DFT results

* GaZn2Mg6N in P4/mmm: PBE (remark: doubtful) DOS within ~0.2 eV of EF 0.442 states/eV per atom
* delafossite ScCuO2 in R-3m, at 1.5 GPa: r2SCANh theoretical minimum vertical band gap 3.321 eV; vs measured: ScCuO2 (3-layer polytype, R-3m) at ambient pressure: optical gap 3.88 eV (powder, UV-vis absorption spectra)